Calculations on KSr3BiO6 [C2/c, #15] with DFT-r2SCAN yield a computed band gap of 2.3 eV.
With DFT-PBE, we obtain for LiAgSn2Te3 [R3m] a computed band gap of 0.5 eV.
Calculations on Zn2NCl [I-42d, #122] with DFT-r2SCAN yield a computed band gap of 2.2 eV. In experiments on Zn2NCl (Pna21), the band gap is 3.21 eV.
With DFT-HSE06, we obtain for PZT 50/50 [Cm, #8] a computed band gap of 3.9 eV.